First-principles data

Q: What does DFT-LDA give for Zn3MgO4 (space group Cm) (shear strain of +5.4% between the [010] and [100] directions)?
A: The total energy per atom referenced to zero strain is 4.214 meV atom⁻¹ and the shearing stress (τ) is 2.172 GPa.

Task: estimate the DFT (PBE) result for TiAgAl (space group P3m1) (on the lattice of TiCuAl).
Answer: C44 47.47 GPa, polycrystalline Poisson's ratio ν (Hill average) 0.352, longitudinal wave velocity of the polycrystalline aggregate 5.984 km/s, polycrystalline transverse sound velocity 2.862 km/s and ΘD (elastic) 388.5 K

Q: What does AM05 give for Li3AgH8N4 (space group I-4) (biaxially strained by +3% in the (001) plane)?
A: The me* is 0.50 m_e.

Q: What does PBE+U give for Li2NiInF7 (space group Imma)?
A: The maximum local spin moment is 1.830 μB.

Task: estimate the AM05 result for ScAl2N3 (space group P3m1) (+1.5% [1-100] uniaxial strain).
Answer: me* 0.82 m_e

Task: estimate the PW91 result for SrCaCu2O4 (space group P4/mmm) (remark: doubtful: it includes the strain energy of another functional's geometry).
Answer: formation energy -1.83 eV atom⁻¹

Task: estimate the DFT (PBEsol) result for ZrO2 (space group P42/nmc) (+3.38% shear strain between [110] and [001]).
Answer: me* 0.77 m_e

Q: What does PET-OMat-S (machine-learned potential) give for Pt2Pd4Si3 (space group Amm2)?
A: The formation energy is -0.71 eV atom⁻¹.

Task: estimate the WC result for 312 MAX phase Ti3C2Ge (remark: doubtful: it includes the strain energy of another functional's geometry).
Answer: formation energy -0.98 eV atom⁻¹

Q: What does HSE06@PBE give for CdCsClI2 (space group Pmmm) (biaxially strained by -0.5% in the (010) plane)?
A: The calculated Eg^dir is 2.546 eV.

Q: What does r2SCAN meta-GGA give for CuMg3O4 (space group Pm-3m) (biaxially strained by -1% in the (001) plane)?
A: The electronic density of states near the Fermi level (within about 0.2 eV) is 0.167 states/eV per atom, the total energy per atom referenced to zero strain is 2.226 meV atom⁻¹ and the direction-averaged in-plane stress σip (positive for tension) is -3.483 GPa.

In the lab, unstrained Bi2O2Se (I4/mmm) shows a volume of 18.49 Å³/atom (diffraction).
Task: estimate the PET-OMAD-S (machine-learned potential) result for Bi2O2Se (space group I4/mmm) (biaxially strained by +2.4% in the (110) plane).
Answer: V/N 18.8 A^3/atom

Task: estimate the DFT (PBEsol) result for wurtzite SiGe (space group P6_3mc).
Answer: crystal density 3.903 g/cm³, avg. NN distance rNN 2.401 Å, lattice constant a 3.913 Å, lattice constant c 6.462 Å and minimum pair distance r_min around Si sites 2.401 Å

Q: What does DFT-LDA give for AlScN2 (space group P3m1)?
A: The calculated Eg^dir is 3.259 eV.

Q: What does DFT (PBEsol) give for MoW2O9 (space group Cmmm) (+0.75% [001] uniaxial strain)?
A: The first-shell O bond distance (max.) is 1.916 Å and the avg. transverse strain εT is -0.050 %.

Task: estimate the DFT (PBE) result for Ti2ZrHfSi8 (space group Cm) (+2.4% (001) biaxial strain, out-of-plane dimension fixed).
Answer: avg. NN distance rNN 2.588 Å, shortest center-to-vertex distance in the Si coordination polyhedron 2.442 Å and first-shell Si bond distance (max.) 3.163 Å

Task: estimate the DFT (PBEsol) result for Cs5Cl3Br2 (space group Immm).
Answer: calculated Eg^dir 4.413 eV

Task: estimate the PET-MAD-S 1.6 (machine-learned potential) result for SnGe3 (space group P3m1) (shear strain of +4.5% between the [1-100] and [11-20] directions).
Answer: frequency of the lowest Γ-point optical mode (negative values denote imaginary frequencies) 39.40 cm⁻¹

Q: What does BLYP give for MoW2Ta2 (space group I4mm) (biaxially strained by +1% in the (001) plane)?
A: The electronic density of states near the Fermi level (within about 0.2 eV) is 0.536 states/eV per atom.

Task: estimate the DFT (PBEsol) result for HgCdTe2 (space group P3m1) (biaxially strained by -2% in the (0001) plane).
Answer: out-of-plane strain ε⊥ for the (0001) orientation 1.601 %

Task: estimate the rev-vdW-DF2 result for TiHfO4 (space group C2/m) (biaxially strained by -1.6% in the (001) plane).
Answer: orientationally averaged effective hole mass (harmonic average) 1.877 m_e

Task: estimate the PET-OMat-S (machine-learned potential) result for Cd2Hg2S3Se (space group P3m1).
Answer: V/N 27.5 A^3/atom

Q: What does PBE+D3(BJ) give for Sn3S5Se (space group P3m1) (biaxially strained by -2.25% in the (0001) plane)?
A: The lattice constant a is 3.613 Å, the lattice constant c is 17.85 Å, the crystal density is 4.901 g/cm³, the avg. NN distance rNN is 2.579 Å, the shortest center-to-vertex distance in the S coordination polyhedron is 2.567 Å and the first-shell S bond distance (max.) is 2.571 Å.

Q: What does DFT (PBE) give for calcite-type TiBO3?
A: The electronic density of states near the Fermi level (within about 0.2 eV) is 0.620 states/eV per atom, the near-EF spin polarization is 100 % and the maximum local spin moment is 0.923 μB.

Task: estimate the DFT (PBE) result for La2NP (space group R-3m).
Answer: V/N 22.8 A^3/atom

Q: What does DFT (PBEsol) give for ScGa4InN6 (space group Cm)?
A: The me* is 0.17 m_e.

Q: What does PBE+D3(BJ) give for W4S3Se5 (space group Cm) (-3% [010] uniaxial strain)?
A: The V/N is 18.5 A^3/atom.

Q: What does PBE+D3(BJ) give for GaIn3Se3S (space group P3m1) (+2.4% [11-20] uniaxial strain) (remark: doubtful: the gap is so narrow that the bands may be inverted)?
A: The orientationally averaged effective hole mass (harmonic average) is 0.102 m_e.

Q: What does DFT-LDA give for Pb2ScSbO6 (space group Imm2) (biaxially strained by -1.6% in the (100) plane)?
A: The orientationally averaged effective hole mass (harmonic average) is 0.602 m_e, the total energy per atom referenced to zero strain is 5.428 meV atom⁻¹ and the direction-averaged in-plane stress σip (positive for tension) is -4.247 GPa.

Q: What does DFT-LDA give for Nb2Ti3N5 (space group Immm) (remark: doubtful: it includes the strain energy of another functional's geometry)?
A: The formation energy is -1.89 eV atom⁻¹.

Task: estimate the DFT (PBEsol) result for Zn3SeTe2 (space group I-4m2) (+2.4% [001] uniaxial strain).
Answer: me* 0.08 m_e

Task: estimate the DFT-LDA result for Zr2Si3C3Sn2 (space group R3m).
Answer: formation energy 0.20 eV atom⁻¹